According to PBEsol, a (111)-oriented film of Fe (about 8 Å thick) (remark: doubtful) has an a-axis length of 2.407 Å, an avg. NN distance r$_{NN}$ of 2.333 Å and a geometric thickness (center to center of the outermost atoms) of 5.772 Å. Experimentally, TaS2 (P-3m1) has a = 3.36, c = 5.9 Å (octahedral coordination). According to PBE+D3(BJ), 1T-TaS2 [P-3m1] has an a-axis length of 3.329 Å and a cell length c of 5.773 Å. According to r²SCAN, a two-dimensional (2D) nanosheet of Ge$_{3}$H (with F for the outermost H) has a CBM depth below vacuum of 6.64 eV. At the PBE level, rutile RhO$_{2}$(001) (7.7 Å film) shows a work function Φ of 5.28 eV. At the MACE-MPA-0 (machine-learned potential) level, AuNi$_{2}$ [C2/m] shows a lowest optical-branch frequency at the BZ center (negative for an imaginary mode) of 53.46 cm-1. At the LDA level, CrB$_{4}$(110) [Immm] (9.7 Å film) shows a work function Φ of 5.51 eV. According to PBEsol, the $\mathrm{In_{Cd}}$ defect in Mg$_{3}$CdO$_{4}$ [Amm2] (1 in 4) has an a-axis length of 3.336 Å, a unit cell dimension b of 7.915 Å, a cell length c of 8.215 Å, an average bond length at the dopant site (4 nearest neighbors) of 2.089 Å and a relative change in mean atomic volume of 0.353 %. According to EAM (force field), the (001) surface of CoFe [Imma] (4.0 Å film) has a surface energy γ of 1.76 J/m^2. According to mBJ, the $\mathrm{V_{N}}$ (q = 0) defect in sinoite (Si$_{2}$N$_{2}$O) (30-atom cell) has a calculated energy gap between occupied and unoccupied states of 2.416 eV. At the MACE-MPA-0 (machine-learned potential) level, SnAlNi$_{4}$Hf$_{4}$ [P4/m] shows a ΔE$_{f}$ of -0.58 eV atom⁻¹. At the PBEsol level, Al$_{2}$InScN$_{4}$ [Pm] shows a frequency of the highest optical mode at Γ in the computed cell of 707.5 cm-1. According to SevenNet-l3i5 (machine-learned potential), ZnMg$_{3}$O$_{4}$(110) [P4/mmm] (4.2 Å film) has a surface energy γ of 0.78 J/m^2. At the HSE06@PBE level, TaLi$_{2}$SbO$_{6}$(11$\bar{2}$0) [R$\bar{3}$] (10.3 Å film) shows a calculated electronic band gap of 4.07 eV. According to LDA, the (101) surface of Zr2Si [I4/mcm] (10.3 Å film) (remark: doubtful: it includes the strain energy of another functional's geometry) has a surface energy γ of 2.37 J/m^2. According to PET-OMAD-S (machine-learned potential), Hf2Ta3 [C2/m] has a ΔE$_{f}$ of 0.09 eV atom⁻¹. Experimentally, Ga2CdSe4 (I-4) has a band gap of 2.43 eV. According to PBEsol, defect chalcopyrite Ga$_{2}$CdSe$_{4}$ has a calculated electronic band gap of 1.36 eV. According to PBEsol, AlGa$_{2}$N$_{3}$(11$\bar{2}$0) [P3m1] (4.7 Å film) has an avg. NN distance r$_{NN}$ of 1.849 Å, a distance between the top and bottom atomic planes of the slab of 3.307 Å and a minimum atomic pair distance r$_{min}$ of 1.797 Å. At the GFN1-xTB (tight binding) level, Ge [R$\bar{3}$m] (under +1.6% of biaxial strain in the (111) plane) shows a calculated energy gap between occupied and unoccupied states of 0.000 eV. According to r²SCAN, a neutral Ge vacancy (site 1 of 5) in Ge5Si3 [P3m1] (32-atom cell) has an average outward breathing displacement of the defect's nearest neighbours of -0.618 Å and a maximum host-atom displacement of 2.112 Å. At the PW91 level, LiGd(110) [Pm$\bar{3}$m] (5.2 Å film) shows a work function Φ of 3.07 eV. At the PBEsol level, Pb$_{2}$Cs$_{2}$Cl$_{3}$IBr$_{2}$ [Pmm2] shows an average distance between I and its 2 nearest neighbours of 3.078 Å. At the PBE+D3 level, AlGaS$_{3}$(001) [C2/m] (6.8 Å film) shows a CBM depth below vacuum of 4.59 eV. At the HSE06@PBE level, PbSiO$_{4}$(100) [Pmn2$_{1}$] (6.0 Å film) shows a calculated electronic band gap of 1.75 eV. At the HSE06 level, Al$_{9}$Sc$_{9}$S$_{2}$N$_{16}$ [P3] (close pair) shows a calculated widest gap in the density of states around E$_{F}$ of 2.043 eV and a calculated energy gap between occupied and unoccupied states of 1.157 eV.